Formula	Symmetry	Case	Theory	Remark	Result	observed
Ta2VB4	Immm	-	HISS	-	calculated energy band gap 0.00 eV	-
AgIn3Sb2Te2	P-4m2	+2% isotropic strain within the (001) plane	r2SCAN	without LO-TO splitting	ω_max(Γ) 174 cm^-1	-
TaV2C	P6_3/mmc	-	MACE-MPA-0 (machine-learned potential)	-	average volume per atom 12.8 Å3/atom	-
InGaMgO4	Imma	-	r2SCAN+D4	without LO-TO splitting	ω_max(Γ) 653 cm^-1	-
Sc8Zr2ZnHg	I4/mmm	-	PET-OMAD-S (machine-learned potential)	-	average volume per atom 22.1 Å3/atom	-
HfRu2Sb	P4/mmm	-	PBEsol	-	bulk modulus K 213 GPa	-
MgV2Rh3	P4/mmm	-	r2SCAN	-	average volume per atom 14.0 Å3/atom	-
NiGaSn	F-43m	-	r2SCAN+rVV10	-	average volume per atom 17.0 Å3/atom	-
NaInSnF6	P312	-	mTASK	-	calculated energy band gap 5.09 eV	-
Na2YBiTe2Se2	P2/m	-	r2SCAN+D3(BJ)-ATM	-	hole conductivity effective mass (directional harmonic mean) 0.576 m_0; excess enthalpy over a mechanical mixture of P2/m Na2YBiSe4 and P2/m Na2YBiTe4 19.34 meV per atom	-
beta-Sn	I41/amd	+3% uniaxial strain along [110], other dimensions held	r2SCAN	-	electron-phonon resistivity at 300 K 12.8 μΩ·cm	unstrained Sn (body-centered tetragonal, I41/amd): resistivity 11 μΩ cm (293 K)
Na2TlPSe4	I-42m	at 4 GPa	HSE12s	without LO-TO splitting	ω_max(Γ) 458 cm^-1	-
CsLiCdSe2	I-4m2	-	PBEsol	-	me* 0.18 m_0	-
HgGaAlTe3Se	P1	-	PET-OMAD-S+D3(BJ) (machine-learned potential)	-	Hill-averaged shear modulus GH 18.85 GPa; polycrystalline Young's modulus (Hill) 48.19 GPa; maximum phonon frequency at Γ (simulation cell) 358.5 cm^-1; excess enthalpy over a mechanical mixture of I-4 HgGaAlTe4 and I-4 HgGaAlSe4 6.305 meV per atom; polycrystalline Poisson's ratio ν (Hill average) 0.278; longitudinal sound velocity vl (polycrystalline) 3.110 km s⁻¹	-
HfZrO4	Pmn21	-1.5% uniaxial strain along [100]	r2SCAN	without LO-TO splitting	ω_max(Γ) 702 cm^-1	-
K2AuF	R-3m	-	r2SCAN-L	-	average volume per atom 26.3 Å3/atom	-
TaNbAsP	Imm2	-	PBEsol	without LO-TO splitting	ω_max(Γ) 382 cm^-1	-
Pt5Al3	Cmmm	-	rMS-RPBEl	-	density of states within about 0.2 eV of the Fermi energy 0.312 states/eV per atom	-
Rb2NaP	P6_3/mmc	-	r2SCAN	without LO-TO splitting	ω_max(Γ) 179 cm^-1	-
Pt3Au2Cu	P-3m1	-0.5% [1-100] uniaxial strain	PBEsol	-	density of states within about 0.2 eV of the Fermi energy 0.546 states/eV per atom; E_strain 0.259 meV per atom; uniaxial stress (+ tensile, − compressive) -1.203 GPa	-
Zn2CdHgS3Se	Amm2	+0.75% biaxial strain in the (100) plane	PBEsol	-	average volume per atom 22.9 Å3/atom	-
GdGa3O6	R3	-	MACE-MPA-0 (machine-learned potential)	-	average volume per atom 11.1 Å3/atom	-
FeSi	Pm-3m	+2% biaxial strain in the (001) plane	HISS	-	density of states within about 0.2 eV of the Fermi energy 0.046 states/eV per atom; E_strain 16.48 meV per atom; average in-plane stress (σxx + σyy)/2 (tensile > 0) 13.22 GPa	-
TiNbMo	Imma	-	PBEsol	-	lowest zone-center optical phonon frequency (negative if imaginary) 127.3 cm^-1; e-ph coupling constant 0.346; mean free path le of conduction electrons at 300 K 5.375 nm	-
Sn2SiC	P3m1	under uniaxial strain of +2% in the [0001] direction, other dimensions fixed	PBEsol	doubtful	average electron speed at the Fermi level 4.180 10⁵ m/s	-
orthorhombic copper metagermanate	Pmma	-1% isotropic strain within the (001) plane	HSE06+D3(BJ)	not the ground state	calculated energy band gap 3.41 eV	unstrained CuGeO3 (Pmma): optical gap 3.5 eV (roughly, at an unstated temperature, from the absorption edge)
CsPSSe2	Immm	under uniaxial strain of +1.6% in the [100] direction, other dimensions fixed	MS1	-	E_strain 0.381 meV per atom; uniaxial stress (+ tensile, − compressive) 0.271 GPa	-
Y2InP	R-3m	-	SG4	doubtful: the average over energy may be far from the value at the Fermi level itself, and can even change the other way	density of states within about 0.2 eV of the Fermi energy 0.512 states/eV per atom	-
AlGa3S4	C2	-	EV93	-	me* 0.37 m_0	-
SrGaTaO5	C2/c	-	TM	-	calculated energy band gap 3.64 eV	-
TiNbRuAl5	P4/mmm	-	r2SCAN+rVV10	-	E_f -0.38 eV/atom	-
Ti2ZrVGe2	P-4m2	-1% isotropic strain within the (001) plane	r2SCAN+rVV10	-	density of states within about 0.2 eV of the Fermi energy 0.832 states/eV per atom	-